First-principles data

PBE+D3(BJ) gives orthorhombic Al1 B3 N4 [Pmm2, No. 25] (at 1 GPa) a theoretical lowest direct band-gap energy E_dir of 2.752 eV.
PBE0@PBE predicts that rhombohedral Al1 As1 Ga1 Sb1 [R3m, No. 160] (at 2 GPa) has a theoretical lowest direct band-gap energy E_dir of 1.627 eV.
HSE06@PBE predicts that orthorhombic Ge1 Hf2 O8 Sn1 [Cmmm, No. 65] (+0.5% (001) biaxial strain) has a theoretical lowest direct band-gap energy E_dir of 3.771 eV.
LDA gives a two-dimensional (2D) nanosheet of lead monoselenide (uniaxial strain of -0.5% in the sheet plane, transverse to the shortest primitive vector) a theoretical lowest direct band-gap energy E_dir of 1.112 eV.
HSE06@PBE predicts that SiO2 [C2221] has a theoretical lowest direct band-gap energy E_dir of 7.516 eV. In experiments on SiO2 (P42/mnm), the optical gap is 8.75 eV (single crystal, 290 K, optical absorption threshold).
PBE0@PBE predicts that monoclinic Au3 K1 S2 [C2/m, No. 12] (+1.5% axial strain in the [001] direction) has a theoretical lowest direct band-gap energy E_dir of 2.855 eV.
LDA predicts that trigonal Al4 Ga1 In1 N6 [P3m1, No. 156] (+2.4% (11-20) biaxial strain) has a theoretical lowest direct band-gap energy E_dir of 1.187 eV.
HSE06@PBE gives trigonal Bi3 Ge1 S7 Sb1 [P3m1, No. 156] (-3% (0001) biaxial strain) a theoretical lowest direct band-gap energy E_dir of 1.022 eV.
HSE06@PBE predicts that tetragonal Hg1 P4 [P4_12_12, No. 92] (lattice fixed to that of ZnP4) has a theoretical lowest direct band-gap energy E_dir of 1.105 eV.
HSEsol gives monoclinic ordered Hf0.25Ti0.75O2 [Pm, No. 6] a theoretical lowest direct band-gap energy E_dir of 4.771 eV.
HSE06@PBE predicts that wurtzite GaAs [P63mc] has a theoretical lowest direct band-gap energy E_dir of 1.255 eV. As measured, GaAs (zincblende, F-43m) has a band gap of 1.43 eV.
r²SCAN predicts that orthorhombic Ba3 O9 Sn1 Zr2 [Pmm2, No. 25] (lattice fixed to that of Ba3Ti2SnO9) has a theoretical lowest direct band-gap energy E_dir of 4.122 eV.
PBE0 predicts that Sr3Ti2SnO9 [P4/mmm] (+4.5% biaxial strain in the (001) plane) has a theoretical lowest direct band-gap energy E_dir of 4.135 eV.
LDA gives Pb2SnTiO6 [P21/c] (+3% biaxial strain in the (001) plane) a theoretical lowest direct band-gap energy E_dir of 1.499 eV.
PBE predicts that cubic ordered Ga0.75Al0.25N [P-43m, No. 215] (+1% (110) biaxial strain) has a theoretical lowest direct band-gap energy E_dir of 1.881 eV. Measurements on Ga0.75Al0.25N (alloy, P63mc) find a band gap of 3.95 eV (film, 106 nm, 300 K, spectroscopic ellipsometry).
HSE03 gives trigonal Al1 As3 In2 [P3m1, No. 156] (-1% axial strain in the [1-100] direction) a theoretical lowest direct band-gap energy E_dir of 0.863 eV.
HSE06@PBE gives triclinic tungstia [P1, No. 1] a theoretical lowest direct band-gap energy E_dir of 4.511 eV. Experimentally, WO3 (P21/c) has a smallest direct gap of 3.5 eV (direct optical gap, photoelectrochemical).
r²SCAN predicts that orthorhombic Au1 Ga1 H4 [Cmmm, No. 65] (remark: doubtful: the gap is so narrow that the bands may be crossed or inverted) has a theoretical lowest direct band-gap energy E_dir of 0.962 eV.
PBEsol gives orthorhombic bismuth scandium oxide [Pnma, No. 62] a theoretical lowest direct band-gap energy E_dir of 2.814 eV.
GW (G0W0 from PBE) predicts that tetragonal ordered RbCl0.5Br0.5 [P4/mmm, No. 123] has a theoretical lowest direct band-gap energy E_dir of 6.553 eV.
HSE06@PBE predicts that zinc-blende gallium monophosphide (-3% (001) biaxial strain) has a theoretical lowest direct band-gap energy E_dir of 2.643 eV. Experimentally, unstrained GaP (F-43m) has a smallest direct gap of 2.74 eV.
PBEsol predicts that orthorhombic Ba3 Hf1 O9 Ti2 [Cmmm, No. 65] has a theoretical lowest direct band-gap energy E_dir of 2.225 eV.
HSE06@PBE gives trigonal C2 Hf1 Si1 [P3m1, No. 156] (-1% axial strain in the [0001] direction) a theoretical lowest direct band-gap energy E_dir of 2.236 eV.
HSE06@PBE gives SiGeC14 [Imm2] (-1.5% biaxial strain in the (001) plane) a theoretical lowest direct band-gap energy E_dir of 2.330 eV.
PBEsol predicts that orthorhombic Hf1 O8 Sn3 [Pmmm, No. 47] ((010) biaxial strain, ε∥ = +4.5%, ε⊥ = 0) has a theoretical lowest direct band-gap energy E_dir of 0.702 eV.
HSE06 gives tetragonal Bi1 Lu1 O6 Sc2 [P4/mmm, No. 123] a theoretical lowest direct band-gap energy E_dir of 2.477 eV.
PBE0 predicts that orthorhombic In1 N3 Sc2 [Immm, No. 71] has a theoretical lowest direct band-gap energy E_dir of 3.583 eV.
PBE gives orthorhombic Ba1 Ca2 O9 Ti3 [Cmmm, No. 65] a theoretical lowest direct band-gap energy E_dir of 2.083 eV.
HSE06 predicts that tetragonal O6 Sn1 Sr1 Ti2 [P4/mmm, No. 123] has a theoretical lowest direct band-gap energy E_dir of 2.686 eV.
GW (G0W0 from PBE) predicts that ZnO [P63/mmc] has a theoretical lowest direct band-gap energy E_dir of 1.745 eV. In experiments on ZnO (wurtzite, P63mc), the band gap is 3.44 eV (single crystal, 10 K, photoluminescence).
HSE06 predicts that a two-dimensional (2D) nanosheet of Se4 Sn1 Zr1 has a theoretical lowest direct band-gap energy E_dir of 0.986 eV.
LAK gives LuAlN2 [I41/amd] (on the lattice of YAlN2) a theoretical lowest direct band-gap energy E_dir of 2.125 eV.